DFT-PBE predicts that Hf3TiW8 (R3m) has a lattice constant a of 5.362 Å, a lattice constant c of 26.28 Å, a density of 15.64 g/cm³, a mean distance to the nearest neighbour of 2.827 Å, a shortest distance from W to its first shell of neighbours of 2.670 Å and a longest distance from W to its first shell of neighbours of 2.692 Å. DFT-r2SCAN predicts that AlB2-type molybdenum diboride (+1.5% shear strain between [0001] and [11-20]) (remark: doubtful: differences from other cells or methods may come from unequal k-meshes, smearings or other settings) has a lowest optical phonon at the zone centre (negative if imaginary) of 280.3 cm⁻¹. DFT-r2SCAN predicts that Fe2Pt3Ni3 (No. 65) (at 20 GPa) has a net magnetic moment of 1.3 μB per atom. DFT-PBE gives cubic strontium titanium oxide (at 8 GPa) (remark: without LO-TO splitting) a highest zone-center phonon frequency of 554 cm⁻¹. As measured, SrTiO3 (cubic perovskite, Pm-3m) at ambient pressure has a highest zone-centre phonon of 544 cm⁻¹ (single crystal, 300 K, infrared ellipsometry). DFT-PBEsol predicts that CdZnSn2O6 (No. 146) (remark: without LO-TO splitting) has a highest zone-center phonon frequency of 601 cm⁻¹. MACE-MPA-0 (machine-learned potential) predicts that HfZrMoN3 (No. 156) (-2.4% biaxial strain in the (0001) plane) has a volume of 11 Å³ per atom. DFT-PBE predicts that HfSiO4 (C2221) (remark: doubtful) has a hole mass (harmonic mean over directions) of 2.886 m_e. SCAN gives a 2D form of tungsten telluride (-1.5% biaxial strain in its plane) a hole mass (harmonic mean over directions) of 0.402 m_e and a mean in-plane stress, positive in tension of -1.770 N/m. DFT-r2SCAN predicts that Ag2InNbO5 (P4mm) has a volume of 14 Å³ per atom. SevenNet-0 (machine-learned potential) gives Fe2Co3Ni3 (No. 47) a lowest optical phonon at the zone centre (negative if imaginary) of 119.1 cm⁻¹. DFT-PBEsol gives NaMnP (P4/nmm) an elastic constant C13 of 24.55 GPa, an elastic constant C33 of 49.73 GPa, an elastic constant C44 of 34.36 GPa, a largest spin moment on one atom of 1.323 μB, a Poisson's ratio (Hill average) of 0.217 and a longitudinal speed of sound in a polycrystal of 5.057 km/s. In experiments on it, the ordered moment is 3.63 μB (for Mn, at 15 K, by neutron diffraction). DFT-PBE gives BaMn4Sb12 (No. 204) a formation energy of -0.1 eV per atom. DFT-PBE gives a 2D form of indium monoselenide (+1.6% uniaxial strain in its plane, at right angles to a shortest lattice vector) an energy relative to the unstrained cell of 1.293 meV/atom and a uniaxial stress, positive in tension of 0.717 N/m. DFT-PBE gives a 2D form of ordered W0.75Mo0.25S2 (-2% uniaxial strain in its plane, at right angles to a shortest lattice vector) an ionization potential of 5.6 eV. DFT-PBE gives HfTi3Ge2Si6 (P2) (-0.75% biaxial strain in the (001) plane) a volume of 15 Å³ per atom. DFT-PBE predicts that ZrNiSi4 (R-3m) has a density of states within about 0.2 eV of the Fermi level of 0.273 states/eV per atom. DFT-r2SCAN predicts that skutterudite NaCo4Sb12 has a volume of 22 Å³ per atom. EAM (force field) predicts that palladium has a longitudinal speed of sound in a polycrystal of 4.658 km/s, a transverse speed of sound in a polycrystal of 2.027 km/s and an elastic Debye temperature of 278.1 K. In experiments on Pd (Fm-3m), the longitudinal speed of sound is 4.68 km/s (polycrystal), the transverse speed of sound is 1900 m/s (fcc) and the Debye temperature is 275 K (fcc, 298 K, calorimetric). DFT-r2SCAN gives ordered Ga2Se1.5Te1.5 (No. 6) a computed smallest direct gap of 0.351 eV. DFT-PBEsol predicts that wurtzite boron phosphide (No. 186) has a formation energy of -0.4 eV per atom. Experiment gives BP (F-43m) a formation enthalpy of -115 kJ/mol (give or take 0.024, from β-rhombohedral boron and white phosphorus, at 298 K, by fluorine combustion calorimetry). r²SCAN+D3(BJ) predicts that TaWS2Se2 (P-6m2) has a volume of 20 Å³ per atom. rev-vdW-DF2 gives Y2Ge2Te5 (P-3m1) a volume of 31 Å³ per atom. MACE-MPA-0 (machine-learned potential) predicts that sodium lanthanum sulfide (No. 166) (at 4.5 GPa) has a volume of 23 Å³ per atom. optB88-vdW gives CaPCl (No. 107) (remark: without LO-TO splitting) a highest zone-center phonon frequency of 316 cm⁻¹. DFT-PBE gives Ge2BiGa3S8 (No. 21) (on the lattice of Ge2BiSb3S8) a mean distance to the nearest neighbour of 2.454 Å and a mean distance from the Ga site to its 6 nearest neighbours of 2.619 Å. DFT-r2SCAN gives CsCl-type ruthenium monosilicide (No. 221) a longitudinal speed of sound in a polycrystal of 7.119 km/s, a transverse speed of sound in a polycrystal of 3.658 km/s and an elastic Debye temperature of 527.2 K. SevenNet-0 (machine-learned potential) predicts that HfZr2NbO8 (No. 115) (remark: without LO-TO splitting) has a highest zone-center phonon frequency of 593 cm⁻¹. DFT (LDA) predicts that a 2D form of aluminum monoselenide has a hole mass (harmonic mean over directions) of 2.385 m_e. DFT-PBE gives ZnBi2TiO6 (No. 123) a density of 8.425 g/cm³, a mean distance to the nearest neighbour of 2.092 Å, a lattice constant a of 3.917 Å, a lattice constant c of 8.059 Å and a shortest distance from Bi to another atom of 2.652 Å. r²SCAN+D3(BJ)-ATM predicts that W3S5Se (No. 8) (+3% biaxial strain in the (001) plane) (remark: doubtful) has a mean electronic relative permittivity of 11.49 and a long-wavelength refractive index (mean over directions) of 3.389. PET-OMAD-S (machine-learned potential) gives ScAlIn2N4 (No. 10) (-2% biaxial strain in the (001) plane) a volume of 11 Å³ per atom. DFT-r2SCAN predicts that WMoO6 (Imma) (-0.5% biaxial strain in the (100) plane) has an energy relative to the unstrained cell of 1.079 meV/atom and a mean in-plane stress, positive in tension of -2.061 GPa.